Computed values

When Li5Ca2Zr3N7 in R3m, rhombohedral is calculated with hybrid DFT (HSE06), the calculated VBM–CBM gap is 1.01 eV.

When K7Au6 in I4/mmm, tetragonal is calculated with DFT (PBE), the calculated VBM–CBM gap is 0.00 eV.

When Cs3AcI6 in R-3c, rhombohedral is calculated with DFT (PBE), the ΔEf is -1.60 eV per atom.

We ran DFT (PBE) on nordenskiöldine (CaSn(BO3)2) and found that its atomic volume is 11.4 Å^3/atom. Experiment gives it a volume of 10.96 Å³/atom (diffraction).